rVV10 run on C2H4S2 (Pna21), at 4.5 GPa finished: cell volume per atom = 10.8 Å³ per atom
PET-OMAD-S (machine-learned potential) run on Cu₄IrW (#216) finished: speed of sound (longitudinal, polycrystalline) = 5.039 km s⁻¹, transverse elastic wave velocity in the polycrystal = 2.576 km s⁻¹, Debye temperature from elastic wave velocities = 374.0 K
HSEsol run on rhombohedral CrCl3 (R-3) finished: computed band gap = 3.78 eV; vs observed: optical gap = 1.76 eV (single crystal, low-temperature absorbance)
r²SCAN+rVV10 run on AlGaIr₄Mn₂ (#123) finished: B_0 = 247 GPa
DFT (PBEsol) run on NiPt₅Ge₃ (#38) finished: DOS near E_F (about ±0.2 eV) = 0.269 states/eV per atom
DFT (r2SCAN) run on dinickel boride (#140) finished: DOS near E_F (about ±0.2 eV) = 0.580 states/eV per atom
MACE-MPA-0 (machine-learned potential) run on Nb₆Mg₃O₁₁ (#164), -1.5% biaxial strain in the (0001) plane finished: cell volume per atom = 12.1 Å³ per atom; vs observed: unstrained Nb6Mg3O11 (P-3m1): volume = 11.80 Å³/atom (diffraction)
DFT (r2SCAN) run on minium (trilead tetraoxide), +2% biaxial strain in the (100) plane finished: strain energy = 1.974 meV per atom, average of the two in-plane principal stresses (tension taken as positive) = 0.863 GPa
DFT (LDA) run on CuPdPtCo (#216) finished: net magnetic moment μ = 0.63 μB/atom
DFT (r2SCAN) run on germanium carbide (#156) finished: cell volume per atom = 11.9 Å³ per atom
PBEsol+DMFT run on PdIr₂CoY₂ (#12) (remark: not the ground state) finished: largest long-lived d-shell local moment in the paramagnetic state = 0.962 μB, largest equal-time local magnetic moment of any d shell = 1.663 μB, quasiparticle mass enhancement = 1.958
r²SCAN+D3(BJ) run on Te₃As₄ (#166), -1.2% biaxial strain in the (0001) plane (remark: doubtful: the average over energy may be far from the value at the Fermi level itself, and can even change the other way) finished: DOS near E_F (about ±0.2 eV) = 0.135 states/eV per atom
rev-vdW-DF2 run on Sn₄S₄Se₃Te (#156) finished: DOS near E_F (about ±0.4 eV) = 0.213 states/eV per atom
DFT (r2SCAN) run on InKS (#63) finished: computed E_g^dir = 0.513 eV
DFT (r2SCAN) run on MnCaTeSO₈ (#156) finished: CBM effective mass = 0.53 m_0
hybrid DFT (HSE06) run on Ti₅Se₄ (#87), at 2.5 GPa finished: computed band gap = 0.00 eV
HSE06+D3(BJ) run on C₂₀Br₁₄N₄ (#2), at 3 GPa finished: computed band gap = 1.80 eV
rev-vdW-DF2 run on Sn₂Ag₂Ca₃Sb₄ (#164) finished: DOS near E_F (about ±0.4 eV) = 0.207 states/eV per atom
DFT (LDA) run on W₃HfC₂N₂ (#166) (remark: doubtful: it includes the strain energy of another functional's geometry) finished: formation energy = -0.36 eV atom⁻¹
mBJ run on Hf2ZrSiSe8 (P-42m) finished: computed E_g^dir = 0.801 eV
HISS run on Cu₂LaO₄ (#88) finished: computed band gap = 0.00 eV
DFT (r2SCAN) run on Pb₃Pt₂ (#164), on the lattice of Pt2In3 finished: B_0 = 199 GPa
hybrid DFT (HSE06) run on cadmium(II) selenide (#217), on the lattice of HgSe finished: computed E_g^dir = 1.892 eV, median ħω of optical transitions = 5.610 eV; vs observed: unstrained CdSe (P63mc): band gap = 1.74 eV (300 K)
DFT (r2SCAN) run on AlFeRu₂ (#225), +1.6% biaxial strain in the (110) plane, other dimensions held (remark: not the ground state) finished: DOS near E_F (about ±0.2 eV) = 0.744 states/eV per atom, average v_F = 3.433 10⁵ m/s, electron spin polarization in an energy window around E_F = 58.78 %, largest atomic spin magnetic moment = 3.096 μB, element-resolved orbital moment for the most magnetic element = 0.065 μB, strain energy = 11.30 meV per atom
DFT (PBEsol) run on Li₂Ce₂O₂TeS (#74) finished: mass density = 5.586 g/cc, mean nearest-neighbour distance = 2.420 Å, a-axis lattice constant = 5.643 Å, b lattice parameter = 5.672 Å, c-axis length = 18.04 Å, Li-site bond length averaged over the 7 nearest neighbours = 2.630 Å
DFT (r2SCAN) run on Ag₃Cd (#194), +1.5% biaxial strain in the (0001) plane finished: cell volume per atom = 18.2 Å³ per atom
DFT (r2SCAN) run on CoFeCaC₂ (#119) finished: C33 = 194.5 GPa, C44 = 35.35 GPa, polycrystalline Poisson's ratio ν (Hill average) = 0.266, speed of sound (longitudinal, polycrystalline) = 6.932 km s⁻¹, transverse elastic wave velocity in the polycrystal = 3.915 km s⁻¹, Debye temperature from elastic wave velocities = 574.4 K
RPA@r²SCAN run on Ta₂TiGeC₄ (#160) finished: formation energy = -0.24 eV atom⁻¹
PET-OMat-S (machine-learned potential) run on LiTiIrSn (F-43m) (remark: without LO-TO splitting) finished: highest Γ-point phonon frequency = 386 cm⁻¹
DFT (PBEsol) run on BeLi₂SiTe₄ (#1) finished: direction-averaged hole mass m_h (harmonic mean) = 0.601 m_0
WC run on Sn₅PbS₆ (#12) finished: cell volume per atom = 24.5 Å³ per atom
DFT (PBEsol) run on Ba2Pd3P3 (Immm) finished: formation energy = -0.91 eV atom⁻¹